DFT results

formula  symmetry  system  theory  remark  result  expt.
IrPdO4  Cmmm  +0.75% biaxial strain in the (001) plane  r2SCAN  -  average volume per atom 10.9 Å³/atom  -
tetragonal B1 Mg1 N2 Na1  I-4m2, tetragonal  under uniaxial strain of -0.75% in the [001] direction  HSE06  -  theoretical smallest valence-to-conduction band gap at the same k-point 4.084 eV  -
hexagonal calcium gold copper phosphide Ca₂AuCuP₂  P-6m2, hexagonal  -1% equibiaxial strain in (10-10)  r2SCAN  without LO-TO splitting  highest optical phonon frequency at Γ 298 cm^-1  -
cubic Au-Cu compound Au₃Cu  Pm-3m, cubic  +1% equibiaxial strain in (110)  PBEsol  -  average volume per atom 15.8 Å³/atom  unstrained Au3Cu (Pm-3m): volume 15.58 Å³/atom (diffraction)